DFT results

[MACE-MPA-0 (machine-learned potential)] CaIn₂Si₂ in P4mm, +2% biaxial strain in the (001) plane: V/N = 29 Å³/atom
[PBEsol] MgZn₃O₄ in Pmm2 (remark: doubtful): orientationally averaged electronic relative permittivity εr,∞ = 4.484, static refractive index n(0) averaged over directions = 2.118
[LAK] MgSc2HfO6 in Imm2 (remark: doubtful): hole effective mass (harmonic mean over directions) = 1.480 m₀
[rev-vdW-DF2] Co₂PCl in R3m, at 4 GPa: a-axis length = 3.379 Å, c = 18.51 Å, density = 5.014 g cm⁻³, average nearest-neighbor distance = 2.186 Å, shortest Cl–neighbor distance in the first coordination shell = 2.304 Å, maximum first-shell Cl–neighbour separation r_max = 2.304 Å
[MACE-MPA-0 (machine-learned potential)] NaYO₂ in R3̄m: ΔEf = -2.9 eV/atom
[r2SCAN] GaAlNSb in Pmm2: ΔEf = -0.2 eV/atom
[PBEsol] CoCu in P6̄m2: magnetic moment = 0.8 Bohr magnetons per atom
[PET-OMat-S (machine-learned potential)] SiNb₂N₃ in P3̄m1: ΔEf = -0.7 eV/atom
[PBE] Pb₂HfRuO₆ in I4/m, -2.4% biaxial strain in the (110) plane: magnetic moment = 0.2 Bohr magnetons per atom
[LDA] BaSb₂ in P6/mmm: density of electronic states g(E) within roughly 0.2 eV on either side of the Fermi level = 0.619 states/eV per atom, average Fermi velocity = 4.984 10⁵ m/s
[r²SCANh] HfGeO₄ in P4̄m2: calculated smallest valence-to-conduction band gap at the same k-point = 2.425 eV
[PBEsol] CaZrC₄ in P1̄: a-axis length = 3.514 Å, cell length b = 3.908 Å, c = 6.429 Å, density = 3.921 g cm⁻³, average nearest-neighbor distance = 1.659 Å
[LDA] H₂CoO₂ in P3̄m1, +1.6% biaxial strain in the (0001) plane (remark: doubtful: the average over energy may be far from the value at the Fermi level itself, and can even change the other way): density of electronic states g(E) within roughly 0.2 eV on either side of the Fermi level = 0.973 states/eV per atom
[PBEsol] Mo₂Co₃Ni₃ in Pmmm: calculated E_gap = 0.0 eV
[PBE] Zn₂SSe in P3m1, +4.5% uniaxial strain along [11-20]: strain energy = 9.730 meV per atom, σ (uniaxial, tension positive) = 3.267 GPa
[PBE] Li₃Ag in Fm3̄m: density = 3.176 g cm⁻³, average nearest-neighbor distance = 2.796 Å, a-axis length = 6.456 Å, mean distance between the silver site and the 8 closest atoms = 2.796 Å; vs lab value: a = 6.515 Å (X-ray powder diffraction)
[r2SCAN] LaLuAl₂O₆ in Pm: V/N = 12 Å³/atom
[PBE+U] Rb₂MnO₂ in Pbcn: V/N = 21 Å³/atom
[r2SCAN] KAu₃S₂ in C2/m, +0.75% uniaxial strain along [001]: a-axis length = 18.01 Å, cell length b = 4.417 Å, c = 8.784 Å, density = 7.298 g cm⁻³, average nearest-neighbor distance = 2.469 Å, shortest S–neighbor distance in the first coordination shell = 2.307 Å
[MACE-MPA-0 (machine-learned potential)] SnSi₇ in P4̄3m, +1% biaxial strain in the (001) plane, other dimensions held: softest optical mode frequency at q = 0 (negative if unstable) = 108.1 cm⁻¹
[PBE] cubic perovskite MgSnO₃ (remark: doubtful): calculated E_gap = 0.8 eV; vs lab value: MgSnO3 (phase not stated): optical gap 3.38 eV (film, direct allowed, spray-deposited from 1:1 Mg:Sn solution, annealed at 500 C, Tauc plot)
[PBEsol] W₃S₅Se, freestanding sheet, +1.5% uniaxial strain along a shortest lattice vector: hole effective mass (harmonic mean over directions) = 0.413 m₀, strain energy = 2.658 meV per atom, 2D uniaxial stress σ (positive in tension) = 2.037 N/m
[PBE] Ni₄GeSi in Pmmn, -1.6% uniaxial strain along [010]: a-axis length = 3.981 Å, cell length b = 4.962 Å, c = 6.915 Å, density = 8.156 g cm⁻³, average nearest-neighbor distance = 2.350 Å, shortest Ni–neighbor distance in the first coordination shell = 2.271 Å
[LDA] NbMo in Cmmm: maximum first-shell Nb–neighbour separation r_max = 2.759 Å
[PBEsol] TiO₂(B), +1.5% biaxial strain in the (001) plane: a-axis length = 12.36 Å, cell length b = 3.790 Å, c = 6.477 Å, density = 3.662 g cm⁻³, average nearest-neighbor distance = 1.863 Å, shortest Ti–neighbor distance in the first coordination shell = 1.768 Å; vs lab value: TiO2 (C2/m): a = 12.179, b = 3.741, c = 6.525 Å (powder, diffraction, on the paper's own axes); unstrained TiO2 (TiO2(B), monoclinic, C2/m): density 3.73 g/cm³
[LDA] Ba2ZrTiO6 in P4mm, on the lattice of Pb2ZrTiO6: average nearest-neighbor distance = 2.122 Å, mean distance between the barium site and the 4 closest atoms = 2.767 Å
[PBEsol] LaLuY₂O₆ in Pm, -3% uniaxial strain along [010]: calculated E_gap = 3.8 eV
[PBE+D3(BJ)] Al₄B₄N₄As₃P in P6̄m2, +4.5% biaxial strain in the (0001) plane, other dimensions held (remark: without LO-TO splitting): ω_max(Γ) = 842 cm⁻¹
[rigid-ion Morse (force field)] GeSi₂O₆ in C2, -2.4% biaxial strain in the (001) plane: strain energy = 3.818 meV per atom, mean in-plane stress (negative in compression) = -1.935 GPa
[PBE+D3(BJ)] InGa₃SeS₃ in P3m1, -3% uniaxial strain along [0001], other dimensions held: average nearest-neighbor distance = 2.420 Å, shortest In–neighbor distance in the first coordination shell = 2.492 Å, maximum first-shell In–neighbour separation r_max = 2.601 Å
[SevenNet-0 (machine-learned potential)] TiSiO₄ in P2, +2.25% uniaxial strain along [010]: strain energy = 1.714 meV per atom, σ (uniaxial, tension positive) = 1.479 GPa
[Stillinger-Weber (force field)] Zn₄S₃Te in P3m1 (remark: without LO-TO splitting): ω_max(Γ) = 449 cm⁻¹